We ran r2SCAN meta-GGA on tetragonal Mn$_{2}$FeZnN [P4/mmm, no. 123] and found that its volume is 11.8 Å^3/atom. When monoclinic Sc$_{4}$GeTe$_{4}$ [C2/m, no. 12] is calculated with r2SCAN meta-GGA, the volume is 27.0 Å^3/atom. When monoclinic BaAu$_{2}$Sb$_{2}$ [P2$_{1}$/m, no. 11] is calculated with r2SCAN+rVV10, the volume is 26.3 Å^3/atom. When BiInSe [Pnma] is calculated with r2SCAN+rVV10, the volume is 30.6 Å^3/atom. We ran HSE06+D3 on rhombohedral SrBi$_{2}$Te$_{4}$ [R$\bar{3}$m, no. 166] and found that its volume is 33.3 Å^3/atom. We ran r2SCAN meta-GGA on SrPt2 [Fd-3m] and found that its volume is 19.9 Å^3/atom. When monoclinic MgZn$_{2}$Te$_{3}$ [Cc, no. 9] is calculated with r2SCAN meta-GGA, the volume is 30.2 Å^3/atom. When triclinic RbTl$_{3}$(IO$_{3}$)$_{6}$ [P$\bar{1}$, no. 2] is calculated with r2SCAN meta-GGA, the volume is 17.6 Å^3/atom. Experiment gives NdB3O6 (C2/c) a volume of 10.18 Å³/atom (diffraction). We ran r2SCAN meta-GGA on monoclinic NdB$_{3}$O$_{6}$ [C2/c, no. 15] and found that its volume is 10.1 Å^3/atom. We ran r2SCAN+rVV10 on monoclinic Dy$_{5}$Se$_{7}$ [C2/m, no. 12] and found that its volume is 25.4 Å^3/atom. We ran r2SCAN+rVV10 on Li2FeW2O8 [P-1] and found that its volume is 10.4 Å^3/atom. When tetragonal Be$_{15}$Ge$_{16}$SbP$_{32}$ [P$\bar{4}$, no. 81] is calculated with HSE06 hybrid DFT, the volume is 17.8 Å^3/atom. As measured, BaDy2NiO5 (Immm) has a volume of 13.75 Å³/atom (diffraction). We ran r2SCAN+U on orthorhombic BaDy$_{2}$NiO$_{5}$ [Immm, no. 71] and found that its volume is 13.6 Å^3/atom. Experimentally, HoIn (Pm-3m) has a volume of 26.88 Å³/atom (diffraction). When HoIn [Pm-3m] is calculated with DFT (PBEsol), the volume is 24.9 Å^3/atom. We ran r2SCAN meta-GGA on tetragonal LaPr$_{3}$Co$_{8}$As$_{8}$ [P4/mmm, no. 123] and found that its volume is 16.9 Å^3/atom. We ran r2SCAN+D4 on GeMo7S16 [Cm] and found that its volume is 18.4 Å^3/atom. We ran r2SCAN+rVV10 on orthorhombic Co$_{2}$TaSe$_{2}$ [Pnma, no. 62] and found that its volume is 17.1 Å^3/atom. When BaCa7F16 [Fm-3m] is calculated with PBE0, the volume is 14.4 Å^3/atom. When RhIr2 [Immm] is calculated with r2SCAN meta-GGA, the volume is 14.0 Å^3/atom. We ran r2SCAN meta-GGA on YPtZn [Pnma] and found that its volume is 19.4 Å^3/atom. Experimentally, ZnSO4 (Pnma) has a volume of 11.55 Å³/atom (diffraction). When orthorhombic ZnSO$_{4}$ [Pnma, no. 62] is calculated with r2SCAN meta-GGA, the volume is 11.4 Å^3/atom. Experimentally, Sc2Si2O7 (C2/m) has a volume of 11.47 Å³/atom (diffraction). When triclinic Sc$_{2}$Si$_{2}$O$_{7}$ [P$\bar{1}$, no. 2] is calculated with r2SCAN meta-GGA, the volume is 11.7 Å^3/atom. We ran r2SCAN+D4 on monoclinic Ta$_{2}$PtSe$_{7}$ [C2/m, no. 12] and found that its volume is 22.7 Å^3/atom. We ran HSE06 hybrid DFT on orthorhombic ZnHfN$_{2}$ [Pna2$_{1}$, no. 33] and found that its volume is 13.5 Å^3/atom. When GeS (Pnma) is measured, the volume is 20.48 Å³/atom (diffraction). We ran rev-vdW-DF2 on orthorhombic GeS [Pnma, no. 62] and found that its volume is 20.9 Å^3/atom. When orthorhombic Nb$_{5}$Ge [Cmmm, no. 65] is calculated with DFT-LDA, the volume is 16.6 Å^3/atom. When hexagonal BaPd$_{3}$Hg$_{2}$ [P6/mmm, no. 191] is calculated with r2SCAN meta-GGA, the volume is 21.8 Å^3/atom. When trigonal Ca$_{2}$YSe$_{3}$ [P$\bar{3}$m1, no. 164] is calculated with r2SCAN+rVV10, the volume is 24.8 Å^3/atom. When tetragonal Hf$_{4}$TiN$_{4}$ [I4/m, no. 87] is calculated with r2SCAN meta-GGA, the volume is 12.4 Å^3/atom. When cubic HfNb$_{2}$Mo [Fm$\bar{3}$m, no. 225] is calculated with r2SCAN meta-GGA, the volume is 18.0 Å^3/atom. When cubic Mg$_{3}$Al$_{2}$ [P4$_{1}$32, no. 213] is calculated with r2SCAN meta-GGA, the volume is 19.6 Å^3/atom. We ran r2SCANh on monoclinic Ba$_{15}$MgSn$_{8}$O$_{32}$ [Cm, no. 8] and found that its volume is 16.3 Å^3/atom.